Simulation summary

| Compound | Space group | System | Functional | Volume [Å³ per atom] | observed |
|---|---|---|---|---|---|
| indium aluminum arsenide (In3Al2As5) | #119 | - | AM05 | 26.5 | - |
| zinc tin oxide (ZnSnO3) | #155 | - | PBEsol+D3 | 11.4 | - |
| intermetallic CoFe | #166 | - | EAM (force field) | 11.3 | CoFe (Pm-3m): volume 11.66 Å³/atom (diffraction) |
| niobium oxide (Nb2O5) | #25 | under biaxial strain of +0.8% in the (010) plane | PET-OMat-S (machine-learned potential) | 13.2 | unstrained Nb2O5 (C2/c): volume 11.91 Å³/atom (diffraction) |
| NaBrF | #139 | - | SevenNet-l3i5 (machine-learned potential) | 20.0 | - |
| lanthanum scandium oxide (LaScO3) | #156 | pressure: 8 GPa | DFT-r2SCAN | 13.1 | LaScO3 (Pnma) at ambient pressure: volume 13.31 Å³/atom (diffraction) |
| Al8P4Sb3As | #160 | under biaxial strain of -3% in the (0001) plane | PET-OMAD-S (machine-learned potential) | 22.8 | - |
| cubic perovskite SrTiO3 | - | pressure: 4.5 GPa | rigid-ion Morse (force field) | 11.8 | SrTiO3 (Pm-3m) at ambient pressure: volume 11.91 Å³/atom (diffraction) |
| strontium calcium vanadium oxide (SrCaV2O6) | #63 | - | PBE+U | 11.6 | - |
| GeBr4 | #215 | under biaxial strain of +4.5% in the (001) plane | r²SCAN+D3(BJ) | 38.6 | unstrained GeBr4 (P21/c): volume 34.68 Å³/atom (93 K, diffraction) |
| ScBN2 | P4/mmm | at 6 GPa | DFT (LDA) | 8.6 | - |
| scandium iron nitride (Sc5FeN6) | #164 | - | DFT-PBEsol | 10.4 | - |
| NiAs-type NiS | - | under biaxial strain of -1.2% in the (11-20) plane | PET-OMat-S (machine-learned potential) | 13.2 | unstrained NiS (P63/mmc): volume 13.71 Å³/atom (300 K, diffraction) |
| intermetallic MgZn | #194 | under biaxial strain of -1% in the (0001) plane | CHGNet 0.3.0 (machine-learned potential) | 18.1 | - |
| VRu2IrO8 | Imm2 | at 10 GPa | MACE-MPA-0 (machine-learned potential) | 10.5 | - |
| manganese nickel copper antimonide (Mn2NiCuSb2) | #160 | under uniaxial strain of +0.8% in the [0001] direction | PET-OMat-S (machine-learned potential) | 18.2 | - |
| vanadium cobalt nickel silicide (V2CoNiSi8) | #160 | under biaxial strain of -1% in the (0001) plane | rev-vdW-DF2 | 13.9 | - |
| scandium gallium nitride (Sc2GaN3) | #164 | - | SCAN | 10.7 | - |
| niobium phosphide (NbP) | #109 | - | PET-OMAD-S+D3(BJ) (machine-learned potential) | 15.0 | - |
| gallium aluminum antimonide (GaAl2Sb3) | #9 | - | PET-MAD-S 1.6 (machine-learned potential) | 29.3 | - |
| intermetallic Mo2Ni | #225 | - | MACE-MPA-0 (machine-learned potential) | 15.7 | - |
| yttrium scandium aluminum nitride (YSc2AlN4) | #160 | - | PET-MAD-S 1.6 (machine-learned potential) | 11.3 | - |
| calcium cobalt zirconium oxide (CaCo2ZrO6) | #155 | pressure: 3 GPa | DFT-PBEsol | 9.5 | - |
| tin hafnium oxide (Sn3HfO8) | #3 | - | DFT-PBEsol | 12.0 | - |
| tetragonal SrHfO3 | - | under uniaxial strain of +1.5% in the [100] direction | PET-OMat-S (machine-learned potential) | 14.0 | - |
| Cd2AsCl | #156 | under uniaxial strain of -1% in the [0001] direction | DFT-PBEsol | 28.6 | - |
| Sc2Ge2Se2S3 | P3m1 | - | rev-vdW-DF2 | 21.7 | - |
| cobalt nickel silicide (CoNi3Si8) | #65 | under uniaxial strain of -0.8% in the [010] direction | DFT-r2SCAN | 12.7 | - |
| cadmium zinc gallium oxide (CdZnGa4O8) | #12 | under biaxial strain of -0.5% in the (001) plane | GFN1-xTB (tight binding) | 11.4 | - |
| intermetallic InAl4 | #139 | - | DFT-PBE | 18.7 | - |
| monoclinic Cu2GeS3 | Cc | - | DFT-PBEsol | 17.8 | - |
| yttrium gallium aluminum nitride (YGa2Al3N6) | #8 | - | PET-OMat-S (machine-learned potential) | 12.1 | - |